Simulation summary

GGA-PBEsol predicts that RbYCr₂O₆ in P4/mmm has an electronic density of states at the Fermi level N(EF) of 0.367 states/eV per atom, a spin polarisation in the vicinity of the Fermi level of 100 % and a maximum atom-resolved spin moment of 1.938 μ_B.
HSE06@PBE gives BaSrZr₂O₆ in Pmm2 a calculated bandgap of 5.20 eV.
GGA-PBEsol predicts that Si₄C₃Ge in Cm has a distance from silicon to the closest atom in its first coordination shell of 1.865 Å and a largest Si–ligand distance in the first coordination shell of 2.015 Å.
GGA-PBEsol gives Bi2FeNiO6 in R3 (+2.25% uniaxial strain along [0001], other dimensions held) a mean nearest-neighbour distance of 2.008 Å, a distance from nickel to the closest atom in its first coordination shell of 1.989 Å and a largest Ni–ligand distance in the first coordination shell of 2.079 Å.
HSE06@PBE predicts that anatase hafnium(IV) oxide in I4₁/amd has a calculated bandgap of 6.25 eV. Experiment gives HfO2 (monoclinic, P21/c) a band gap of 5.7 eV.
GGA-PBE gives beta-cobalt metal a DOS within ~0.2 eV of EF of 1.130 states/eV per atom, a Fermi-surface average of vF of 3.823 10⁵ m/s, a spin polarisation in the vicinity of the Fermi level of -73.63 %, a maximum atom-resolved spin moment of 1.698 μ_B, a polycrystalline shear modulus in the Voigt-Reuss-Hill approximation of 100.8 GPa and an E_VRH of 262.7 GPa. As measured, it has a Young's modulus of 199.7 GPa (β (fcc), 298 K). As measured, Co (P63/mmc) has a shear modulus of 77.47 GPa (polycrystal, averaged literature data, extrapolated to 0 K with empirical linear temperature law). As measured, Co (cubic close-packed (fcc), nanocrystalline, Fm-3m) has an ordered moment of 1.8 μB (film, 21.6 nm, for Co, 300 K, SQUID magnetometry).
vdW-DF-C09 gives MnNiH₄ in Cmmm a DOS within ~0.2 eV of EF of 0.213 states/eV per atom, a spin polarisation in the vicinity of the Fermi level of -13.50 % and a maximum atom-resolved spin moment of 3.022 μ_B.
r²SCAN gives HfTiWSi₆ in P2 a calculated bandgap of 0.00 eV.
GFN1-xTB (tight binding) gives SiSn in P63mc a polycrystalline shear modulus in the Voigt-Reuss-Hill approximation of 22.22 GPa, an E_VRH of 59.65 GPa, a total energy with respect to the P3m1 structure of 66.94 meV per atom, a Poisson's ratio (Hill) of 0.343, an empirically predicted hardness HV of 3.355 GPa and a longitudinal sound velocity vl (polycrystalline) of 4.576 km/s.
SevenNet-0 (machine-learned potential) gives WMoO₆ in Pmm2 (-1.5% equibiaxial strain in (001)) a volume of 14.4 Å^3/atom.
MS2 gives MoFeB in P-62m a calculated bandgap of 0.00 eV.
SevenNet-l3i5+D3(BJ) (machine-learned potential) predicts that BaSrHf₂O₆ in Amm2 (remark: doubtful) has a lowest Γ-point phonon frequency excluding acoustic modes (imaginary reported as negative) of 47.52 1/cm.
DFT-LDA gives low cristobalite (silicon(IV) oxide) (-1.5% equibiaxial strain in (001)) a relative permittivity εr (electronic contribution, averaged over directions) of 2.317, a static refractive index n(0) averaged over directions of 1.522 and an extraordinary minus ordinary refractive index of -0.001. Measurements on unstrained SiO2 (P41212) find an electronic permittivity of 2.21 (in the basal plane). Measurements on unstrained SiO2 (keatite, P41212) find a refractive index of 1.52 (at 589 nm, single listed value). Measurements on unstrained SiO2 (α-cristobalite, P41212) find a size of the birefringence of 0.003 (at 589 nm, approximate value).
GGA-PBE predicts that anti-Th3P4-type La₄Sb₃ has a volume of 32.7 Å^3/atom. In the lab, La4Sb3 (I-43d) shows a volume of 31.89 Å³/atom (diffraction).
HSE06@PBE predicts that AlTaO₄ (aluminum orthotantalate) in C2/m ([010] axis strained by +4.5%, remaining dimensions unchanged) has a calculated minimum direct energy gap of 6.026 eV.
GGA-PBE predicts that a two-dimensional structure of InSbSeTe₂ has a lattice parameter along the a axis of 4.253 Å, a mean nearest-neighbour distance of 2.924 Å, a thickness excluding van der Waals radii of 6.963 Å, a distance from selenium to the closest atom in its first coordination shell of 2.842 Å and a largest Se–ligand distance in the first coordination shell of 2.842 Å.
GGA-PBEsol predicts that MgSb₂ in P2₁/m has an enthalpy of formation of -0.10 eV atom⁻¹.
HSE06@PBE gives a two-dimensional structure of Sb₂Se₂Te (remark: doubtful) an IP of 5.49 eV.
GGA-PBEsol predicts that CrTi₄NbN₆ in P3̄m1 (+1% strain applied along the [0001] axis) has a lattice parameter along the a axis of 2.979 Å, a c of 14.66 Å, a volumetric mass density of 6.195 g/cm3, a mean nearest-neighbour distance of 2.096 Å, a distance from chromium to the closest atom in its first coordination shell of 2.052 Å and a largest Cr–ligand distance in the first coordination shell of 2.052 Å.
GGA-PBEsol predicts that CaBrCl (calcium bromide chloride) in P2/m (ε_biax = +2.4% in the (001) plane, all other strains zero) has a mean nearest-neighbour distance of 2.811 Å, a distance from bromine to the closest atom in its first coordination shell of 2.897 Å and a largest Br–ligand distance in the first coordination shell of 2.943 Å.
HSE06@PBE predicts that a sheet of WMoTe4 (+2.4% biaxial strain in its plane) has an IP of 4.98 eV.
MACE-MPA-0 (machine-learned potential) gives TiMoSSe₃ in P3m1 (remark: doubtful: it includes the strain energy of another functional's geometry) an enthalpy of formation of -0.84 eV atom⁻¹.
GGA-PBEsol predicts that SrSc₂HfO₆ in Imm2 has a lattice parameter along the a axis of 5.753 Å, a lattice parameter b of 7.933 Å, a c of 5.477 Å, a volumetric mass density of 6.006 g/cm3, a mean nearest-neighbour distance of 2.062 Å and a distance from hafnium to the closest atom in its first coordination shell of 2.012 Å.
SCAN gives Mg₃Zn₂O₅ in R3̄m an orientationally averaged effective hole mass (harmonic average) of 1.220 m₀.
r²SCAN gives ScGa₃O₆ in Cm a distance from oxygen to the closest atom in its first coordination shell of 1.838 Å and a largest O–ligand distance in the first coordination shell of 2.072 Å.
DFT-LDA gives Sr₂TiMnO₆ in P4/mmm (remark: not the ground state) a lattice parameter along the a axis of 3.815 Å, a c of 7.567 Å, a volumetric mass density of 5.638 g/cm3, a mean nearest-neighbour distance of 2.038 Å, a distance from titanium to the closest atom in its first coordination shell of 1.908 Å and a largest Ti–ligand distance in the first coordination shell of 1.939 Å.
GGA-PBE gives Hf2Cd in I4/mmm a lowest Γ-point phonon frequency excluding acoustic modes (imaginary reported as negative) of 82.09 1/cm.
RPBE predicts that YGaO₃ in R3̄ (R3̄-ordered, unlike-pair fraction 43%) (remark: doubtful: it includes the strain energy of another functional's geometry) has an enthalpy of formation of -2.48 eV atom⁻¹.
vdW-DF-cx gives HfWN2 in P-6m2 an elastic-constant Debye temperature TD of 496.6 K.
DFT-LDA predicts that FeNiBi₂ in Cmmm (+2.4% strain applied along the [100] axis) has a DOS within ~0.4 eV of EF of 0.921 states/eV per atom, a spin polarisation in the vicinity of the Fermi level of -34.56 % and a maximum atom-resolved spin moment of 2.375 μ_B.
MACE-MPA-0 (machine-learned potential) predicts that HgZn₄S₅ in I4̄m2 has a bulk modulus of 66 GPa.
GGA-PBE gives ZrTiO₄ (zirconium titanate) in I4̄m2 a volume of 13.2 Å^3/atom.